First-principles data

Compound  Space group  Case  lab value  Method  Remark  Result
NbSSe  -  atomically thin sheet  -  rSCAN  -  density of states within about 0.2 eV of the Fermi energy 0.917 states/eV per atom
magnesium aluminum sulfide Mg₃Al₂S₆  #146  -  -  DFT-PBE  -  computed direct gap E_g,dir 2.932 eV
In3Ga3Al2As8  P3m1  -  -  PET-OMat-S (machine-learned potential)  -  K_0 55 GPa
low quartz (SiO₂)  -  -2% biaxial strain in the (0001) plane  -  DFT-PBE  -  strain component in the direction normal to (0001) 0.387 %
LiPtGa2  Fm-3m  -  -  DFT-PBEsol  -  ΔH_f -0.64 eV atom⁻¹
copper zinc oxide CuZnO₂  #160  -  -  DFT-PBEsol  -  ΔH_f -0.96 eV atom⁻¹
barium lead hafnium oxide BaPbHf₂O₆  #123  at 10 GPa  -  DFT-r2SCAN  -  volume per atom 13.5 A^3/atom
indium gallium nitride In₃GaN₄  #6  -  -  DFT-PBEsol  doubtful: the gap is so narrow that the bands may be crossed or inverted  computed direct gap E_g,dir 0.055 eV
CsPbClBr2  P4/mmm  at 1 GPa  CsPbClBr2 (alloy, Pnma) at ambient pressure: band gap = 2.59 eV  DFT-HSE06  -  computed direct gap E_g,dir 2.384 eV
Sr₂H₂ClBr  #99  +1.6% uniaxial strain along [100]  -  GW (G0W0@LDA)  -  computed band gap 5.92 eV
L12 La₃In  -  +1% biaxial strain in the (110) plane  unstrained La3In (Pm-3m): volume = 32.88 Å³/atom (diffraction)  DFT-PBE  -  volume per atom 33.1 A^3/atom
CoAgAl6  P-6m2  -  -  RPBE  -  density of states within about 0.2 eV of the Fermi energy 0.501 states/eV per atom
InGaPAs  P3m1  +2.25% uniaxial strain along [0001]  -  DFT (LDA)  without LO-TO splitting  highest optical phonon frequency at Γ 334 cm^-1
trirutile-type Li₂TiF₆  -  -1.5% biaxial strain in the (001) plane  -  DFT-HSE06  -  computed band gap 6.69 eV
Cd4HgSe5  R3m  -  -  PET-OMat-S (machine-learned potential)  -  volume per atom 30.1 A^3/atom
magnesium cadmium fluoride MgCdF₄  #65  +3% biaxial strain in the (010) plane, other dimensions held  -  DFT-HSE06  -  computed band gap 6.13 eV
Nb2CO2  -  sheet, +1% biaxial strain in its plane  -  DFT-r2SCAN  -  density of states within about 0.2 eV of the Fermi energy 0.188 states/eV per atom; strain energy 3.926 meV per atom; mean normal membrane stress (tension positive) 3.809 N/m
IrPt2NiSi4  Pm  +3% biaxial strain in the (100) plane  -  DFT (LDA)  -  a-axis length 5.230 Å; lattice constant b 3.589 Å; c 6.061 Å; density 10.99 g/cm^3; average nearest-neighbor distance 2.381 Å; shortest Ni–X distance (X in the first shell) 2.372 Å
cadmium zinc telluride CdZn₃Te₄  #156  +1.2% biaxial strain in the (0001) plane  -  DFT-r2SCAN  -  computed direct gap E_g,dir 1.500 eV
GeOS  P4/nmm  -  -  PBE+D3(BJ)  -  ΔH_f -0.42 eV atom⁻¹
indium lithium oxide InLiO  #12  at 4 GPa  -  DFT-PBE  -  density of states within about 0.4 eV of the Fermi energy 0.134 states/eV per atom
indium gallium aluminum oxide In₂GaAlO₆  #8  -1% biaxial strain in the (001) plane  -  PBE0@PBE  -  computed direct gap E_g,dir 3.896 eV
V-Zn-Al compound VZn₂Al  #123  -  -  DFT (LDA)  -  density of states within about 0.2 eV of the Fermi energy 0.317 states/eV per atom; mean magnitude of the group velocity on the Fermi surface 4.580 10⁵ m/s; shear modulus (VRH average) 93.52 GPa; Young's modulus (Voigt–Reuss–Hill average) 231.0 GPa; elastic stiffness constant C11 252.5 GPa; elastic stiffness constant C12 88.04 GPa
PbSiBi2  P3m1  -  -  PET-MAD-S 1.6 (machine-learned potential)  -  ΔH_f 0.37 eV atom⁻¹